When the hexagonal sodium bismuthide(0001) surface (space group #194) (film thickness 19.3 Å) is calculated with LAK, the E_vac − E_CBM is 2.68 eV.

When the (110) surface of SnSiO4 (space group C2221) (5.1 Å film) is calculated with DFT-PBEsol, the surface energy σ is 0.38 J m-2.

We ran PBE+D3(BJ) on the rhombohedral ordered In₀.₅Ga₀.₅P₀.₅Sb₀.₅(112̄0) surface (space group #160) (film thickness 8.4 Å) and found that its E_vac − E_CBM is 3.92 eV.

We ran DFT-PBE on triclinic ordered Cs₀.₅Rb₀.₅Sn₂Cl₂.₅Br₂.₅ (space group #1) and found that its calculated VBM–CBM gap is 2.89 eV.

We ran DFT (LDA) on the monoclinic Sc₂TiSiO₇(010) surface (space group #8) (film thickness 4.3 Å) and found that its calculated VBM–CBM gap is 3.27 eV.

We ran DFT-PBE on the tetragonal MoGeSi(110) surface (space group #107) (film thickness 7.0 Å) and found that its density of states within about 0.2 eV of the Fermi energy is 0.708 states/eV per atom.

When the orthorhombic Cd₃SeTe₂(100) surface (space group #44) (film thickness 9.0 Å) is calculated with HSE06@PBE, the E_vac − E_CBM is 3.69 eV.

We ran RPBE on the tetragonal zirconium dioxide(100) surface (film thickness 9.0 Å) and found that its ionization energy is 5.13 eV.

We ran r2SCAN+D3(BJ) on a substitutional selenium impurity at the chlorine site (1-fold site) in triclinic zirconium tetrachloride (space group #2) (1 in every 24 substituted) and found that its a-axis lattice constant is 6.232 Å, its unit-cell parameter b is 6.322 Å, its lattice constant c is 7.411 Å, its mean dopant–nearest-neighbour distance is 2.517 Å and its lattice volume change on a per-atom basis is 1.099 %.

We ran r2SCAN+rVV10 on the (100) surface of TiNb2Al9 (space group C2/m) (20.4 Å film) (remark: doubtful: it includes the strain energy of another functional's geometry) and found that its surface energy σ is 2.01 J m-2.

We ran DFT-PBEsol on AuSbTe2 (space group R3m) and found that its calculated VBM–CBM gap is 0.00 eV.

We ran MS2 on the B2 CoGa(110) surface (film thickness 12.2 Å) and found that its density of states within about 0.2 eV of the Fermi energy is 0.482 states/eV per atom.

When orthorhombic TaVP₂ (space group #44) is calculated with PET-OMat-S (machine-learned potential) (remark: without LO-TO splitting), the ω_max(Γ) is 383 1/cm.

We ran DFT (LDA) on the (001) facet of low cristobalite (silica) (film thickness 10.6 Å) and found that its E_vac − E_CBM is 3.89 eV. Experimentally, SiO2 (amorphous) has an electron affinity of 0.9 eV (298 K).

When Sb2S3 (space group C2/m) is calculated with HSE06@PBE, the calculated VBM–CBM gap is 1.40 eV. As measured, Sb2S3 (orthorhombic stibnite, Pnma) has a band gap of 1.7 eV (single crystal, optical absorption).

When the tetragonal RuCuAl₄(100) surface (space group #97) (film thickness 8.9 Å) is calculated with r2SCAN+SOC, the calculated VBM–CBM gap is 0.00 eV.

When a substitutional tellurium impurity at the arsenic site (site 4 of 4) in monoclinic ordered In₀.₄Al₀.₆As₀.₈Sb₀.₂ (space group #8) (1 in every 12 substituted) is calculated with DFT-PBE (remark: doubtful), the total spin moment m_s of the cell is 0.093 μB and the maximum site-projected spin moment is 0.004 μB.

When the (11-20) surface of SnGe (space group P63/mmc) (6.2 Å film) is calculated with DFT-r2SCAN, the density of states within about 0.2 eV of the Fermi energy is 0.612 states/eV per atom.

When the fcc rhodium metal(001) surface (film thickness 20.9 Å) is calculated with DFT-PBEsol, the average nearest-neighbor distance is 2.661 Å, the geometric slab thickness excluding atomic radii is 18.83 Å and the minimum nearest-neighbour distance is 2.627 Å.

When a substitutional indium impurity at the manganese site in thortveitite-type manganese pyrovanadate (1 in every 6 substituted) is calculated with DFT-PBE (remark: not the ground state), the total spin moment m_s of the cell is 26 μB and the maximum site-projected spin moment is 3.820 μB.

When the trigonal Ga₃P₂As(112̄0) surface (space group #156) (film thickness 7.8 Å) is calculated with DFT-PBEsol, the ionization energy is 5.21 eV.

We ran DFT-PBEsol on a neutral indium monovacancy (site 4 of 4) in tetragonal In₇As₆Sb (space group #119) (28 atoms per supercell) and found that its calculated highest occupied to lowest unoccupied eigenvalue gap is 0.000 eV.

When a neutral nitrogen monovacancy (site 2 of 4) in trigonal ordered In₀.₇₅Ga₀.₂₅N (space group #156) (pure-element reservoirs, 32-atom supercell) is calculated with DFT-PBE, the E_form is 1.22 eV.

When the tetragonal BaIn₄(100) surface (space group #139) (film thickness 4.9 Å) is calculated with DFT-r2SCAN, the E_vac − E_F is 3.79 eV.